Calculated properties

We ran r²SCAN+U on FeMoF6 in P2/m (remark: the magnetic order is undecided) and found that its maximum atomic magnetic moment μ_max is 4.09 Bohr magnetons, its μ0M is 0.12 T and its magnetic energy difference ΔE = E_other − EFM (lowest-energy other order) is -62 meV per magnetic atom.

When Al2RhO5 in P2_1/c is calculated with DFT-r2SCAN (remark: the magnetic order is undecided), the maximum atomic magnetic moment μ_max is 0.39 Bohr magnetons, the μ0M is 0.13 T and the magnitude of the spin polarization at the Fermi level is 25 %.

We ran DFT-r2SCAN on Zr4V3CrAs4 in Pmmm and found that its maximum atomic magnetic moment μ_max is 2.70 Bohr magnetons, its μ0M is 0.06 T and its magnitude of the spin polarization at the Fermi level is 3 %.

When V4CrRh in P3m1 is calculated with DFT-r2SCAN, the maximum atomic magnetic moment μ_max is 1.26 Bohr magnetons, the μ0M is 0.07 T, the magnitude of the spin polarization at the Fermi level is 7 % and the magnetic energy difference ΔE = E_other − EFM (lowest-energy other order) is -5 meV per magnetic atom.

We ran DFT-r2SCAN on La5YGe4 in C2/m (remark: the magnetic order is undecided) and found that its maximum atomic magnetic moment μ_max is 0.11 Bohr magnetons, its μ0M is 0.00 T, its magnitude of the spin polarization at the Fermi level is 0.00 % and its magnetic energy difference ΔE = E_other − EFM (lowest-energy other order) is 0.0 meV per magnetic atom.

When FeNi2Au in P-1 is calculated with DFT-r2SCAN, the maximum atomic magnetic moment μ_max is 3.37 Bohr magnetons, the μ0M is 1.05 T, the magnitude of the spin polarization at the Fermi level is 47 % and the magnetic energy difference ΔE = E_other − EFM (lowest-energy other order) is 13 meV per magnetic atom.

We ran r²SCAN+rVV10 on MnAlSiPS3 in P3m1 and found that its maximum atomic magnetic moment μ_max is 4.25 Bohr magnetons, its μ0M is 0.00 T and its magnetic energy difference ΔE = E_other − EFM (lowest-energy other order) is -19 meV per magnetic atom.

As measured, FeBO3 (R-3c) has an ordered moment of 4.7 μB (for Fe, at 77 K) and a saturation magnetisation of 0.0115 T (300 K). We ran r²SCAN+U+rVV10 on calcite-type FeBO3 in R-3c and found that its maximum atomic magnetic moment μ_max is 4.05 Bohr magnetons, its μ0M is 0.00 T and its magnetic energy difference ΔE = E_other − EFM (lowest-energy other order) is -114 meV per magnetic atom.